Computed values

We ran HSE06 on the (001) surface of Cu2HfSSe2 (space group C2/m) (13.3 Å film) and found that its computed minimum direct band gap is 1.442 eV.

We ran r²SCAN on KHBr2(11-20) (space group P6_3/mmc) (7.7 Å film) and found that its computed minimum direct band gap is 5.184 eV.

When IrPTe (space group P21/c) is calculated with N12-SX, the computed minimum direct band gap is 1.917 eV and the orientationally averaged effective hole mass (harmonic average) is 0.339 m_0.

When LiBi3O4At2(110) (space group Amm2) (5.9 Å film) is calculated with HSE06, the computed minimum direct band gap is 2.162 eV.

When the (100) surface of Li2AcBS4 (space group I-42m) (15.8 Å film) is calculated with r²SCAN, the computed minimum direct band gap is 2.251 eV.

We ran PBEsol on Zn5SeTe4(100) (space group I-4m2) (6.4 Å film) and found that its computed minimum direct band gap is 1.520 eV.

When a sheet of NaTaBr6 (sodium tantalum bromide) (space group C2/m) (1 layer) is calculated with HSE06+D3, the computed minimum direct band gap is 3.038 eV and the orientationally averaged effective hole mass (harmonic average) is 2.110 m_0.

We ran LDA on magnesium monosulfide (space group P6_3mc) and found that its computed minimum direct band gap is 3.034 eV.

We ran r2SCAN+SOC on Rb3LuF6 (rubidium lutetium fluoride) (space group C2/m) and found that its computed minimum direct band gap is 5.190 eV.

We ran PBE0@PBE on Ag2BrI (space group P6_3mc) and found that its computed minimum direct band gap is 2.885 eV.

We ran HSE06 on CsHgTlCl6 (space group P312) and found that its computed minimum direct band gap is 3.396 eV.

We ran HSE06 on the (100) surface of GaAl2AsSb2 (space group I-4m2) (8.5 Å film) and found that its computed minimum direct band gap is 1.468 eV.

When B3 lithium chloride is calculated with SCAN+rVV10, the computed minimum direct band gap is 6.765 eV. Measurements on LiCl (NaCl structure, Fm-3m) find a band gap of 9.4 eV.

When T-yttrium orthoniobate(001) (8.2 Å film) is calculated with HSE06, the computed minimum direct band gap is 5.528 eV. As measured, bulk YNbO4 (C2/c) has an optical gap of 4.3 eV (luminescence excitation spectrum).

When the (110) surface of GeSi2 (space group I41/amd) (12.4 Å film, hydrogen-capped) is calculated with r²SCAN, the computed minimum direct band gap is 1.314 eV.

We ran optB86b-vdW on KAuSe (potassium gold selenide) (space group Cmcm) and found that its computed minimum direct band gap is 2.003 eV.

When rubidium difluoroiodate(100) (space group Pca2_1) (4.2 Å film) is calculated with HSE06, the computed minimum direct band gap is 5.901 eV.

We ran rev-vdW-DF2 on B3N2P(100) (space group I-4m2) (6.9 Å film) (remark: doubtful: the gap is so narrow that the bands may be crossed or inverted) and found that its computed minimum direct band gap is 0.823 eV.

When In7GaSe8 (indium gallium selenide) (space group Cm) is calculated with HSE06+D3(BJ), the computed minimum direct band gap is 1.196 eV and the orientationally averaged effective hole mass (harmonic average) is 0.259 m_0.

When a (010) slab of YWN3 (yttrium tungsten nitride) (space group C2/m) (3.6 Å film) is calculated with HSE12s, the computed minimum direct band gap is 2.006 eV.

When a (11-20) slab of Cs2KI3 (cesium potassium iodide) (space group P-3m1) (5.2 Å film) is calculated with HSE12s, the computed minimum direct band gap is 4.646 eV.

We ran sX-LDA on cubic barium silicide (remark: doubtful: the gap is so narrow that the bands may be crossed or inverted) and found that its computed minimum direct band gap is 0.092 eV. Measurements on BaSi2 (Pnma) find a smallest direct gap of 1.39 eV (film, 500 nm, 295 K, direct absorption edge from photocurrent spectrum).

We ran HSE06 on intermetallic Ba2Pb (space group Pnma) and found that its computed minimum direct band gap is 0.391 eV.

When pyrite-type magnesium ditelluride (space group Pa-3) is calculated with r²SCAN, the computed minimum direct band gap is 1.396 eV.

When the (001) surface of GeO2 (space group C2/m) (15.1 Å film) is calculated with AM05, the computed minimum direct band gap is 2.479 eV. In experiments on bulk GeO2 (rutile, P42/mnm), the band gap is 4.68 eV (10 K, optical absorption).

We ran evGW0@r2SCAN on a (10-10) slab of KRhSe2 (potassium rhodium selenide) (space group P-3m1) (9.9 Å film) and found that its computed minimum direct band gap is 1.522 eV.

We ran sX-LDA on BiBO3 (space group P21/c) and found that its computed minimum direct band gap is 4.078 eV.

We ran r²SCAN on Cu2InAlS2Se2(100) (space group C2) (8.3 Å film) and found that its computed minimum direct band gap is 1.271 eV.

We ran r²SCAN on InGaAs2 (space group I-42d) and found that its computed minimum direct band gap is 0.451 eV. In experiments on Ga0.5In0.5As (alloy, F-43m), the band gap is 0.75 eV.

When CuBiS2 (copper bismuth sulfide) (space group Fdd2) is calculated with LDA (remark: doubtful: the gap is so narrow that the bands may be crossed or inverted), the computed minimum direct band gap is 0.520 eV. When CuBiS2 (Pnma) is measured, the band gap is 1.65 eV.

When a sheet of Sb2S2Te (space group R3m) (2 layers) is calculated with HSE06+D3(BJ), the computed minimum direct band gap is 0.654 eV.

When a (11-20) slab of MgCd2HgTe4 (magnesium cadmium mercury telluride) (space group R3m) (11.5 Å film) is calculated with HSE06, the computed minimum direct band gap is 1.872 eV.